Simulation summary

- TiIrCoSi in F-43m, no. 216: DFT (PBEsol) (remark: not the ground state) θD from the mean sound velocity 379.9 K
- Ta2AuAl in P4/mmm: BEEF-vdW θD from the mean sound velocity 291.2 K
- In3Ga2P2As3 in Cm: MACE-MPA-0 (machine-learned potential) θD from the mean sound velocity 266.7 K
- Na2TeF6 in P312: DFT (PBEsol) θD from the mean sound velocity 257.2 K
- Mg₃BePo₄ in P-43m, no. 215: HSE06 hybrid DFT θD from the mean sound velocity 166.0 K
- YScInN₃ in P4/nmm, no. 129: DFT (PBEsol) θD from the mean sound velocity 611.3 K
- TiTaMoAl in P4mm, no. 99: DFT (PBEsol) θD from the mean sound velocity 388.4 K
- Pd₄Pt₄In in I4/mmm, no. 139: r2SCAN meta-GGA θD from the mean sound velocity 262.6 K
- Au₄Ag₂Cd₂Sn in C2/m, no. 12: PET-OMat-S (machine-learned potential) θD from the mean sound velocity 151.1 K
- LiSrBi in P4/nmm, no. 129: DFT (PBEsol) θD from the mean sound velocity 210.4 K
- Ti3Fe5RuGe3 in Imm2: BEEF-vdW θD from the mean sound velocity 553.8 K
- MgLi₂SiSe₄ in I-42m, no. 121: optB88-vdW θD from the mean sound velocity 252.0 K
- CsTl₂NbTe₄ in I-42m, no. 121: DFT (PBEsol) θD from the mean sound velocity 96.76 K
- Ti6Ni2N in C2/m: DFT (PBEsol) θD from the mean sound velocity 455.8 K
- RuPb8 in P-62m: DFT (PBEsol) θD from the mean sound velocity 109.6 K
- TiCo in Cmcm, no. 63: DFT (PBEsol) θD from the mean sound velocity 443.9 K; vs experiment: TiCo (Pm-3m): Debye temperature 400 K (from elastic constants, quoted from Siethoff)